DFT results

When Mg2ZnSi2 [P2/c] is calculated with PET-OMAD-S (machine-learned potential), the mean atomic volume is 18.5 A^3/atom.
When Si6C3Sn2Ge [Cm] is calculated with r2SCAN, the mean atomic volume is 17.3 A^3/atom.
We ran LDA on Mg4AsBr3Cl2 [P-62m] and found that its mean atomic volume is 25.2 A^3/atom.
When Y3Ga2InN6 (yttrium gallium indium nitride) [Cm] is calculated with PBE, the mean atomic volume is 13.2 A^3/atom.
When Ge3Sn2SiN8 [Pm] is calculated with rev-vdW-DF2, the mean atomic volume is 13.6 A^3/atom.
We ran PBEsol on InGaCdO4 (indium gallium cadmium oxide) [Cm] and found that its mean atomic volume is 12.8 A^3/atom.
When GeSi3C3Sn [P3m1] is calculated with PET-OMAD-S (machine-learned potential), the mean atomic volume is 13.9 A^3/atom.
When HfTiSi2 [Pmc21] is calculated with PET-OMat-S (machine-learned potential), the mean atomic volume is 16.1 A^3/atom.
When Sr2TiSnO6 (strontium titanium tin oxide) [Fm-3m] is calculated with LDA, the mean atomic volume is 12.3 A^3/atom.
Measurements on In2O3 (R-3c) find a volume of 12.61 Å³/atom (diffraction). We ran PBEsol on corundum-type In2O3 [R-3c] and found that its mean atomic volume is 12.7 A^3/atom.
Experimentally, LaAlO3 (R-3c) has a volume of 10.85 Å³/atom (diffraction). When rhombohedral LAO is calculated with PBEsol, the mean atomic volume is 10.8 A^3/atom.
In the lab, WP (Pnma) shows a volume of 14.39 Å³/atom (diffraction). When tungsten phosphide [I41md] is calculated with PBEsol, the mean atomic volume is 14.3 A^3/atom.